{"compound": "Li2Ti5N6", "space_group": "R-3m", "method": "PBEsol", "formation energy per atom [eV atom⁻¹]": -1.62}
{"compound": "ZrSn2O6", "space_group": "No. 162", "method": "DD-r2SCANH with spin-orbit coupling", "computed band gap [eV]": 6.02}
{"compound": "BeF2 (beryllium difluoride)", "space_group": "No. 36", "method": "r2SCAN+rVV10", "ρ [g cm⁻³]": 2.57, "cohesive energy [eV atom⁻¹]": 5.37, "measured": "BeF2 (amorphous, glass): density = 1.99 g/cm³; BeF2 (cristobalite): cohesive energy = 4.94 eV per atom"}
{"compound": "Sn4PS2Cl", "space_group": "No. 5", "method": "r2SCAN+rVV10", "G [GPa]": 14, "E-modulus [GPa]": 36}
{"compound": "Li2Cu4TiWTe8", "space_group": "I-4m2", "method": "r2SCAN", "net spin moment [μ_B/atom]": 0.00}
{"compound": "ScHfNb4", "space_group": "No. 164", "method": "PBEsol", "cell volume per atom [Å3/atom]": 18.7}
{"compound": "V3SiB6O12NI", "space_group": "No. 120", "method": "r2SCAN+U", "cell volume per atom [Å3/atom]": 10.0}
{"compound": "MnFe2Co3", "space_group": "No. 164", "method": "r2SCAN", "net spin moment [μ_B/atom]": 2.33}
{"compound": "ordered Na0.5Li0.5Ga3SnP4", "space_group": "No. 156", "system": "temperature: 300", "method": "Boltzmann equation in r2SCAN+rVV10", "average κL at room temperature (BTE, r2SCAN) [W m-1 K-1]": 10.72, "lowest directional κL at room temperature (r2SCAN+vdW) [W m-1 K-1]": 1.85, "lattice thermal conductivity anisotropy κ_max/κ_min at room temperature (dispersion-corrected r2SCAN)": 8.2, "mean relative phonon linewidth at room temperature (dispersion-corrected r2SCAN) [%]": 1.4, "coherence fraction κC/(κP + κC) at room temperature from r2SCAN BTE calculations [%]": 1.12}
{"compound": "Si31C33", "space_group": "P3m1", "method": "r2SCAN", "ρ [g cm⁻³]": 3.23, "formation energy ΔEcp relative to the most competing phases [meV/atom]": 54, "cohesive energy [eV atom⁻¹]": 6.42}
{"compound": "K2Cu3Se3", "space_group": "No. 12", "system": "(102) slab", "method": "r2SCAN+rVV10", "workfunction [eV]": 3.91}
{"compound": "CoTiSe", "space_group": "F-43m", "system": "no spin", "method": "r2SCAN", "formation energy per atom [eV atom⁻¹]": -0.43}
{"compound": "ScMnNi2", "space_group": "P4/mmm", "system": "(211) surface", "method": "r2SCAN", "workfunction [eV]": 3.67}
{"compound": "Cs3Sb2Br9 (caesium antimony bromide)", "space_group": "No. 164", "method": "HSE06", "computed Eg^dir [eV]": 2.38, "measured": "optical gap = 2.3 eV (powder)"}
{"compound": "Lu3HfN4", "space_group": "No. 65", "method": "r2SCAN", "bulk modulus B [GPa]": 212}
{"compound": "Mg3SiN", "space_group": "No. 221", "method": "PBEsol", "ρ [g cm⁻³]": 2.54, "formation energy ΔEcp relative to the most competing phases [meV/atom]": 166, "electronic density of states at the Fermi level N(EF) [per eV per atom]": 0.69}
{"compound": "orthorhombic copper metagermanate", "method": "r2SCAN+U", "max. atomic moment [μ_B]": 0.73, "net magnetization [T]": 0.00, "energy of the lowest non-ferromagnetic order relative to the ferromagnetic state [meV per magnetic atom]": -15}
{"compound": "ZnGaAlGeN4", "space_group": "I-4", "method": "HSE06", "formation energy per atom [eV atom⁻¹]": -0.63}
{"compound": "Ti4CN2", "space_group": "No. 65", "method": "r2SCAN", "ρ [g cm⁻³]": 4.99, "formation energy ΔEcp relative to the most competing phases [meV/atom]": -1, "electronic density of states at the Fermi level N(EF) [per eV per atom]": 0.33}
{"compound": "LuCu2Zn2P3", "space_group": "R-3m", "method": "r2SCAN", "formation energy per atom [eV atom⁻¹]": -0.59}
{"compound": "Rh3Zn2Si", "space_group": "No. 164", "method": "r2SCAN", "formation energy per atom [eV atom⁻¹]": -0.69}
{"compound": "PdO2 (palladium(IV) oxide)", "space_group": "No. 227", "method": "HSE06", "computed band gap [eV]": 3.20}
{"compound": "SrTa3O8", "space_group": "No. 38", "method": "r2SCAN", "net spin moment [μ_B/atom]": 0.00}
{"compound": "Cd2SbI", "space_group": "No. 33", "method": "r2SCAN+rVV10", "ρ [g cm⁻³]": 5.32, "cohesive energy [eV atom⁻¹]": 2.00}
{"compound": "Al2TeO6", "space_group": "No. 162", "method": "r2SCAN", "formation energy per atom [eV atom⁻¹]": -2.29}
{"compound": "Zn2BeSe2Br2", "space_group": "No. 115", "method": "HSE06", "computed band gap [eV]": 3.88}
{"compound": "Au3Si4P4H", "space_group": "No. 36", "method": "r2SCAN", "bulk modulus B [GPa]": 68}
{"compound": "Nb5TcNi2B6", "space_group": "No. 8", "method": "r2SCAN", "formation energy per atom [eV atom⁻¹]": -0.69}
{"compound": "CrVO2(OH)2", "space_group": "P21/c", "method": "r2SCAN+rVV10", "bulk modulus B [GPa]": 195}
{"compound": "Zr2TiS3Br3", "space_group": "No. 59", "method": "r2SCAN+rVV10", "G [GPa]": 28, "E-modulus [GPa]": 67}
{"compound": "ordered Hg0.5Zn0.5Se0.5S0.5", "space_group": "No. 160", "method": "derived from AMSET without the carriers' screening of phonons (r2SCAN's bands fitted to HSE06's, with spin-orbit coupling), and from the phonons' Boltzmann equation (r2SCAN+rVV10)", "p-type zT_max at room temperature using the computed κ_lat": 0.10}
{"compound": "ScNbO4", "space_group": "I41md", "method": "r2SCAN", "computed band gap [eV]": 3.15, "measured": "ScNbO4 (P2/c): optical gap = 4.8 eV (from a fit with excitons, not a Tauc plot, at room temperature, by diffuse reflectance, on a powder)"}